First-principles data

Formula	Space group	Case	Method	Remark	Result	expt.
monoclinic double perovskite Sr$_2$CrSbO$_6$	C2/m, monoclinic	-	r2SCAN+U	-	mass density 6.03 g/cm^3; E$_{compound}$ − E$_{competing}$ phases -35 meV atom⁻¹	-
Ti$_4$AlN$_2$(130)	Cmcm, orthorhombic	-	DFT (r2SCAN)	-	workfunction 3.82 eV	-
α-BaAlF$_5$	-	-	DFT (r2SCAN)	-	cell volume per atom 13.4 Å^3/atom	volume 13.55 Å³/atom (diffraction)
CS$_2$O$_3$F$_2$	P3$_1$21, trigonal	scheme: MBD, parts: molecules	HSE06 without dispersion (on r2SCAN+rVV10's structures)	-	lattice energy E$_{latt}$ at the HSE06 level with no dispersion term 15.8 kJ/mol	-
NaInSn$_2$	P2$_1$2$_1$2$_1$, orthorhombic	-	DFT (r2SCAN)	-	cell volume per atom 30.0 Å^3/atom	-
TbMg$_2$(10$\bar{1}$1)	P6$_3$/mmc, hexagonal	-	DFT (r2SCAN)	-	specific surface energy 0.99 J m-2	-
ZrNb$_2$C$_2$	R$\bar{3}$m, rhombohedral	-	DFT (r2SCAN)	-	cell volume per atom 13.7 Å^3/atom	-
fluorite-type NbH2	Fm-3m	-	DFT (r2SCAN)	-	formation energy -0.27 eV/atom	-
berlinite (AlPO4)	P3121	-	DFT (r2SCAN)	-	compression modulus 33 GPa	bulk modulus 36 GPa (berlinite, single crystal, isothermal, pressure derivative assumed 4, static compression)
CrOs$_3$(10$\bar{1}$2)	P6$_3$/mmc, hexagonal	-	DFT (r2SCAN)	-	workfunction 4.70 eV	-
Ba$_3$Sn$_2$	P4/mbm, tetragonal	-	DFT (r2SCAN)	the magnetic order is undecided	total magnetic moment per atom 0.09 Bohr magnetons per atom	-
SiI$_2$Cl	C2/m, monoclinic	-	hybrid DFT (HSE06)	-	calculated minimum vertical gap between the valence and conduction bands 4.35 eV	-
Mn5As4	Cmc21	-	DFT (r2SCAN)	-	cell volume per atom 17.3 Å^3/atom	-
GaS	R$\bar{3}$m, rhombohedral	-	r2SCAN+rVV10	-	rigidity modulus 23 GPa; modulus of elasticity in tension 57 GPa	-
CsCoAlF$_6$(112)	Imma, orthorhombic	-	DFT (r2SCAN)	perhaps lowered by a distortion	specific surface energy 0.70 J m-2	-
double perovskite Ba$_2$YNbO$_6$	-	-	AFQMC on cohesion (against r2SCAN)	-	AFQMC correction to the cohesive energy 0.06 eV/atom	-